Computed values

## SrCd2P2 (P-3m1), on the lattice of SrZn2P2
WC results
calculated E$_{gap}$: 0.88 eV

## platinum (Fm$\bar{3}$m), (001)-plane biaxial strain: +1.5%
GGA-PBEsol results
calculated E$_{gap}$: 0.00 eV
expt.: unstrained Pt (Fm-3m): band gap 0 eV (a metal, no gap)

## hcp scandium, -4.5% strain along [0001], no Poisson relaxation
r²SCAN results
calculated E$_{gap}$: 0.00 eV
expt.: unstrained Sc (P63/mmc): band gap 0 eV (a metal, no gap)

## B1 potassium bromide
HSE06@PBE results
calculated E$_{gap}$: 5.62 eV
expt.: band gap 7.4 eV

## zincblende boron monophosphide (F$\bar{4}$3m), (001)-plane biaxial strain: +1.2%
PBE0 results
calculated E$_{gap}$: 2.42 eV
expt.: unstrained BP (F-43m): band gap 2.0 eV (298 K)

## CaMgS$_{2}$ (P4/mmm)
GGA-PBE results
calculated E$_{gap}$: 2.14 eV

## disodium telluride (Fm$\bar{3}$m), external pressure of 1.5 GPa
GGA-PBEsol results
calculated E$_{gap}$: 2.20 eV

## zinc-blende AlP (F-43m), -1% uniaxial strain along [001]
HSE06@PBE results
calculated E$_{gap}$: 2.22 eV
expt.: unstrained AlP (F-43m): band gap 2.45 eV (300 K)

## TiSiC$_{2}$ (P3m1), uniaxial strain ∥ [11$\bar{2}$0]: +0.75%
GGA-PBEsol results
calculated E$_{gap}$: 1.04 eV

## antifluorite Li2S (Fm-3m)
HSE06@PBE results
calculated E$_{gap}$: 4.32 eV

## PbGe$_{3}$O$_{8}$ (Immm)
PBE0 results
calculated E$_{gap}$: 2.88 eV

## Zr$_{2}$TiC$_{3}$ (I4/mmm)
optB88-vdW results
calculated E$_{gap}$: 0.00 eV

## boron nitride (F$\bar{4}$3m)
HSE06@PBE results
calculated E$_{gap}$: 5.86 eV
expt.: band gap 6.4 eV (cubic)

## ZrNb2C3 (P-3m1), on the lattice of TaNb2C3
r²SCAN results
calculated E$_{gap}$: 0.00 eV

## magnesium monoxide (Fm$\bar{3}$m), external pressure of 12 GPa
GW (G0W0@PBE) results
calculated E$_{gap}$: 8.05 eV
expt.: MgO (Fm-3m) at ambient pressure: band gap 7.8 eV (direct)

## BeTe (F-43m)
GW (G0W0@LDA) results
calculated E$_{gap}$: 2.75 eV
expt.: band gap 2.8 eV (indirect)